## CSe<sub>2</sub> in P4<sub>2</sub>/mnm, under a pressure of 2 GPa, starting symmetry P42/mnm
PET-MAD-S 1.6+D3(BJ) (machine-learned potential) results
volume: 25.0 Å^3/atom

## Mg2Ta3O8 in C2/m
DFT (LDA) results
volume: 11.4 Å^3/atom

## GaCl<sub>3</sub> in P-1, under 2 GPa pressure
MACE-MPA-0+D3(BJ) (machine-learned potential) results
volume: 24.3 Å^3/atom
experiment: GaCl3 (C2/m) at ambient pressure: volume 29.31 Å³/atom (diffraction)

## AlSCl in R3m
PET-MAD-S 1.6+D3(BJ) (machine-learned potential) results
volume: 23.0 Å^3/atom

## Ga<sub>4</sub>Al<sub>3</sub>N<sub>2</sub>As<sub>5</sub> in R3m
DFT-PBEsol results
volume: 19.1 Å^3/atom

## Zr3Au5 in P4/mmm
DFT-r2SCAN results
volume: 19.1 Å^3/atom

## Ti<sub>3</sub>Nb<sub>2</sub>C<sub>4</sub> in C2/m, -1.2% (010) biaxial strain
DFT-r2SCAN results
volume: 11.5 Å^3/atom

## Co3Pt2Cu in C2/m, -1.5% biaxial strain in the (001) plane
EAM (force field) results
volume: 12.1 Å^3/atom

## Rb<sub>2</sub>CsYF<sub>6</sub> in Fm-3m
SevenNet-0 (machine-learned potential) results
volume: 25.0 Å^3/atom

## RhCu<sub>7</sub> in Fm-3m
DFT (LDA) results
volume: 11.4 Å^3/atom

## SnPbCd<sub>2</sub>Br<sub>4</sub>I<sub>4</sub> in P-1
rVV10 results
volume: 35.9 Å^3/atom

## GaSb5Te9 in P3m1
r2SCAN+D3(BJ) results
volume: 31.7 Å^3/atom

## MgO in Pm-3m, under 8 GPa pressure
WC results
volume: 8.7 Å^3/atom
experiment: MgO (Fm-3m) at ambient pressure: volume 9.44 Å³/atom (diffraction)

## V<sub>3</sub>ZrS<sub>3</sub>Se<sub>5</sub> in Cm
rev-vdW-DF2 results
volume: 19.9 Å^3/atom

## ordered CoGa<sub>0.8</sub>Al<sub>0.2</sub> in P4/mmm, under uniaxial strain of -0.75% in the [110] direction
r2SCAN+rVV10 results
volume: 11.3 Å^3/atom

## Ti<sub>5</sub>Mo<sub>4</sub>Fe in P4/mmm
DFT-r2SCAN results
volume: 15.2 Å^3/atom

## BaCo<sub>2</sub>Si in P6<sub>3</sub>/mmc, -2.4% (0001) biaxial strain
DFT-r2SCAN results
remark: doubtful
volume: 20.0 Å^3/atom

## ordered Ge<sub>1.5</sub>Si<sub>0.5</sub>C in Cm
DFT-r2SCAN results
volume: 14.8 Å^3/atom

## La<sub>2</sub>Ir<sub>5</sub>PtCd in Cm, under 20 GPa pressure
BEEF-vdW results
volume: 17.9 Å^3/atom

## ordered In<sub>0.4</sub>Al<sub>0.6</sub>P in R3m, +0.75% (10-10) biaxial strain
SevenNet-l3i5+D3(BJ) (machine-learned potential) results
volume: 22.3 Å^3/atom

## φ-AgIn<sub>2</sub>
PET-MAD-S 1.6 (machine-learned potential) results
volume: 22.5 Å^3/atom
experiment: volume 22.17 Å³/atom (diffraction)

## Mg<sub>3</sub>MnO<sub>4</sub> in Pmmm
DFT-PBEsol results
volume: 9.7 Å^3/atom

## ordered Sc<sub>0.2</sub>In<sub>0.4</sub>Al<sub>0.4</sub>N in R3m, R3m-type order, 20% pairs of dissimilar atoms
PET-OMat-S (machine-learned potential) results
volume: 13.6 Å^3/atom

## ZrTaNb in P3m1, -1.2% (0001) biaxial strain
DFT-PBEsol results
volume: 18.6 Å^3/atom

## Pd<sub>3</sub>Al in Pm-3m
DFT-PBEsol results
volume: 14.3 Å^3/atom

## TiCo<sub>4</sub>Ge<sub>3</sub> in I4/mmm, -1.2% (001) biaxial strain
PET-OMat-S (machine-learned potential) results
volume: 12.4 Å^3/atom

## Mg<sub>4</sub>Au<sub>3</sub>Pb in R-3m
DFT-r2SCAN results
volume: 19.2 Å^3/atom

## Zr<sub>2</sub>Si in I4/mcm
DFT-PBEsol results
volume: 18.8 Å^3/atom
experiment: volume 19.39 Å³/atom (diffraction)

## CaLa2ZrO6 in R-3
DFT-PBEsol results
volume: 14.7 Å^3/atom

## Xe in Fm-3m, at 4 GPa
PET-OMat-S+D3(BJ) (machine-learned potential) results
volume: 40.5 Å^3/atom

## CO2 in Pa-3, at 3 GPa
rVV10 results
volume: 11.8 Å^3/atom
experiment: CO2 (Pa-3) at ambient pressure: volume 14.82 Å³/atom (150 K, diffraction)

## Y<sub>5</sub>Cu<sub>4</sub>Ga in P4/mmm, under 1 GPa pressure
DFT-r2SCAN results
volume: 20.9 Å^3/atom